## Nb5Si3 (I4/mcm)
PBE results
E_f: -0.69 eV/atom
lab value: formation enthalpy = -452.2 kJ/mol, or -0.5858 eV/atom

## MnGeAs2 (I-42d), structure from r2SCAN relaxation
G₀W₀@r2SCAN+U with spin-orbit coupling results
calculated Eg: 1.65 eV

## Rb2CuCl4 (Cmce)
r2SCAN+rVV10 results
calculated Eg: 0.67 eV

## SrB6 (Pm-3m)
LAK results
lattice parameter a: 4.205 Å
lab value: a = 4.193 Å

## 2H-GaS
r2SCANh results
incompressibility: 26 GPa
lab value: bulk modulus = 37 GPa

## hcp Ho (P63/mmc)
r²SCAN results
remark: 4f moments left out
μ_spin(Ho): 0.34 μB
lab value: ordered moment = 9.5 μB (hexagonal, for Ho, neutron diffraction)

## Ca4GdO(BO3)3 (Cm), geometry: r2SCAN-rVV10
HSE06 results
remark: on the structure from r²SCAN+rVV10
ε∞: 2.93

## rock-salt TmAs (Fm-3m)
BEEF-vdW results
lattice parameter a: 5.756 Å
lab value: a = 5.711 Å (NaCl type)

## cotunnite-type SnCl2 (Pnma)
vdW-DF2 results
calculated Eg: 3.13 eV
lab value: band gap = 3.9 eV

## BIBO (BiB3O6)
r2SCAN+D3 results
lattice parameter a: 7.187 Å
lattice constant b: 4.865 Å
c: 6.498 Å
β angle: 104.89 degrees
lab value: a = 7.12, b = 4.995, c = 6.508 Å (four-circle X-ray diffraction, on the paper's own axes)

## cubic perovskite KMgF3
rev-vdW-DF2 results
calculated Eg: 7.16 eV

## γ-Ni2SiO4
r2SCAN+D3 results
incompressibility: 236 GPa
lab value: bulk modulus = 214 GPa (spinel, powder, static compression XRD)

## Ga4SnS7 (Pc)
r2SCAN+D3 results
lattice parameter a: 7.264 Å
lattice constant b: 6.358 Å
c: 12.417 Å
β angle: 106.55 degrees
lab value: a = 7.269, b = 6.361, c = 12.408 Å (293 K, X-ray diffraction, on the paper's own axes)

## inverse spinel MgIn2S4 (Imma)
r2SCANh results
calculated Eg: 2.13 eV

## TlTaS3 (Pnma)
r2SCAN+rVV10 results
E_f: -0.96 eV/atom

## ZnWO4 (P2/c)
BLYP results
lattice parameter a: 4.782 Å
lattice constant b: 5.942 Å
c: 4.994 Å
β angle: 91.32 degrees
lab value: a = 4.68, b = 5.712, c = 4.933 Å (wolframite, powder x-ray diffraction, on the paper's own axes)

## kesterite Cu2ZnGeS4
RPBE results
E_f: -0.41 eV/atom

## monoclinic CuF2 (P21/c)
rVV10 results
remark: in its own antiferromagnetic order
total magnetic moment per atom: 0.00 μB per atom

## CsCl-type YMg
rVV10 results
stiffness matrix element C33: 53.6 GPa
stiffness matrix element C44: 39.3 GPa
stiffness matrix element C66: 39.3 GPa
lab value: C44 = 39 GPa

## cubic BaF2 (Fm-3m)
BLYP results
E_f: -4.03 eV/atom
lab value: formation enthalpy = -1207.1 kJ/mol, or -4.1703 eV/atom (298 K)

## FeB-type YPt (Pnma)
HSE06 results
mean atomic volume: 22.3 Å3/atom

## ferroelectric Sn2P2S6
r²SCAN results
mean atomic volume: 24.6 Å3/atom
lab value: volume = 22.86 Å³/atom (diffraction)

## pyrite-type NiS2 (Pa-3)
rev-vdW-DF2 results
polycrystalline shear modulus G: 48.8 GPa
isotropic modulus of elasticity E: 127 GPa
aggregate Poisson's ratio: 0.296
stiffness matrix element C11: 156 GPa
stiffness matrix element C12: 77.0 GPa
stiffness matrix element C13: 77.0 GPa

## post-perovskite CaIrO3
BLYP results
E_f: -1.81 eV/atom